| Compound | Space group | Case | Method | Remark | Result | observed |
|---|---|---|---|---|---|---|
| LiIrZn$_{2}$ | Fm$\bar{3}$m, No. 225 | - | r2SCAN | - | net magnetic moment μ 0.00 μ_B/atom | - |
| ordered K$_{0.25}$Na$_{0.75}$Cl | Pm$\bar{3}$m, No. 221 | - | r2SCAN+rVV10 | - | net magnetic moment μ 0.00 μ_B/atom | - |
| SnSbTe | P3m1, No. 156 | - | r2SCAN | - | volume per atom 32.9 A^3/atom | - |
| Nb5Sb2Te2 | C2/m | - | r2SCAN | - | formation energy from the elements -0.42 eV atom⁻¹ | - |
| CsCuCd$_{3}$Te$_{4}$ | Cm, No. 8 | - | r2SCAN+rVV10 | - | formation energy from the elements -0.56 eV atom⁻¹ | - |
| LaBr2 | I4/mmm | - | r2SCAN+rVV10 | - | formation energy from the elements -2.06 eV atom⁻¹ | - |
| cubic Cs2AgGaF6 | Fm-3m | - | r2SCAN | without LO-TO splitting | ω$_{max}$(Γ) 513 cm-1 | - |
| ordered Ta$_{0.5}$Nb$_{2.5}$Te$_{2}$ | Cmmm, No. 65 | - | r2SCAN+rVV10 | - | formation energy from the elements -0.41 eV atom⁻¹ | - |
| Nb$_{3}$O$_{7}$I | Ama2, No. 40 | spin-paired calculation | r2SCAN+rVV10 | - | density 4.91 g/cm³; cohesive energy per atom 6.43 eV atom⁻¹ | - |
| TlCuZrS3 | Cmcm | - | r2SCAN | - | net magnetic moment μ 0.00 μ_B/atom | - |
| ordered Ge$_{0.5}$Si$_{0.5}$ | P6$_{3}$mc, No. 186 | - | HSE06 | - | theoretical minimum direct band gap 1.34 eV | - |
| LiSr2PdH6 | P4/mmm | - | anisotropic Eliashberg theory in r2SCAN | - | superconducting transition temperature from anisotropic Eliashberg theory with the r2SCAN functional 12.0 K | - |
| Ba2MgMoO6 | Fm-3m | - | r2SCAN | - | volume per atom 13.3 A^3/atom | - |
| orthorhombic K4HfWP4 | I222 | - | r2SCAN+rVV10 | - | volume per atom 29.4 A^3/atom | - |
| KAc$_{2}$SbTe$_{5}$ | Pmm2, No. 25 | - | r2SCAN+rVV10 | - | width of the hyperbolic energy window 1.91 eV; C*$_{ab}$ 26; L* value 69; a* 7; CIELAB b* 25; minimum plasma energy over polarizations 0.04 eV | - |
| RbTlSb2Te4 | C2 | - | r2SCAN+rVV10 | - | density 5.52 g/cm³; E$_{compound}$ − E$_{competing}$ phases 57 meV per atom; cohesive energy per atom 2.72 eV atom⁻¹ | - |
| Na7CdBC57 | P1 | wavelength: 633, thickness: 10 | r2SCAN, from the optical spectrum | - | ħω_p (Drude) 2.95 eV | - |
| 2H-PbI$_{2}$ | P$\bar{3}$m1, No. 164 | - | HSE06 | - | theoretical E$_{g}$ 2.88 eV | band gap = 2.3 eV (hexagonal, 300 K, direct) |
| BaOsCl6 | R-3m | - | LDA | - | attenuation length at a wavelength of 30.4 nm from time-dependent DFT 95.5 nm; attenuation length at a wavelength of 58.4 nm from time-dependent DFT 7.3 nm; TD-DFT reflectivity R at λ = 30.4 nm 0.53 %; TD-DFT reflectivity R at λ = 58.4 nm 17.8 %; α⁻¹(30.4 nm)/α⁻¹(58.4 nm) 13.0 | - |
| Na$_{2}$CdSiS$_{4}$ | I$\bar{4}$, No. 82 | - | DD-RSH-CAM with spin-orbit coupling | - | theoretical bandgap difference (lowest direct − fundamental, DD-RSH-CAM) 0.27 eV | - |
| BaIrIn$_{4}$ | Pmma, No. 51 | - | r2SCAN | - | fraction of incident solar radiation absorbed by a flat surface 43 %; plasmonic figure of merit −ε′/ε″ at 250 nm 0.52; reflectivity R(λ = 250 nm) 51 %; visible light transmission (VLT) at 10 nm film thickness 20 %; difference in reflectivity between polarization directions at a wavelength of 250 nm 3 points | - |
| La3Ge3I2 | C2/m | - | r2SCAN+rVV10 | - | formation energy from the elements -1.22 eV atom⁻¹ | - |
| LiAgCl$_{2}$ | P4/mmm, No. 123 | - | r2SCAN+rVV10 | - | volume per atom 19.5 A^3/atom | - |
| TlSnF$_{3}$ | Cc, No. 9 | - | r2SCAN+rVV10 | - | density 6.68 g/cm³; E$_{compound}$ − E$_{competing}$ phases 8 meV per atom; cohesive energy per atom 3.92 eV atom⁻¹ | - |
| BaHI | P-6m2 | - | r2SCAN+rVV10 | - | volume per atom 29.3 A^3/atom | BaHI (P4/nmm): volume = 30.56 Å³/atom (diffraction) |
| PbO | Fm$\bar{3}$m, No. 225 | - | HSE06 | - | theoretical E$_{g}$ 0.00 eV | PbO (tetragonal alpha-PbO, P4/nmm): band gap = 1.9 eV (optical measurement) |
| TlInS$_{2}$-III | P6$_{3}$/mmc, No. 194 | - | r2SCAN+rVV10 | - | highest hole effective mass in any crystal direction 2.22 m_0; VB1–VB2 splitting at the VBM 1.05 eV; minimum energy separation to the next conduction band for states near the CBM 1.06 eV; minimum VB1–VB2 splitting over states near the VBM 0.81 eV; average effective mass of the heavier carrier 0.42 m_0 | - |
| PrOsC$_{2}$ | Amm2, No. 38 | - | PBEsol, quasi-harmonic to first order | - | α$_{L}$ (directional mean, 300 K, PBEsol) 6.2 ppm/°C; PBEsol mean coefficient of linear thermal expansion (CLTE) between 300 and 1000 K 6.9 ppm/°C; thermodynamic Gruneisen parameter γ$_{th}$ from PBEsol at room temperature 1.29 | - |
| K$_{4}$Au$_{7}$Ge$_{2}$ | R$\bar{3}$m, No. 166 | - | r2SCAN | - | formation energy from the elements -0.37 eV atom⁻¹ | - |
| KCu$_{2}$NbS$_{4}$ | Ama2, No. 40 | - | r2SCAN+rVV10 | - | density 3.53 g/cm³; E$_{compound}$ − E$_{competing}$ phases -10 meV per atom; cohesive energy per atom 4.51 eV atom⁻¹ | - |
| TiBeGe | P6$_{3}$/mmc, No. 194 | - | r2SCAN | - | line resistivity at 8 nm linewidth and 300 K (square cross-section, r2SCAN) 44.0 μΩ cm | - |
| LiMnSe$_{2}$ | P$\bar{3}$m1, No. 164 | - | r2SCAN | - | theoretical E$_{g}$ 0.00 eV | - |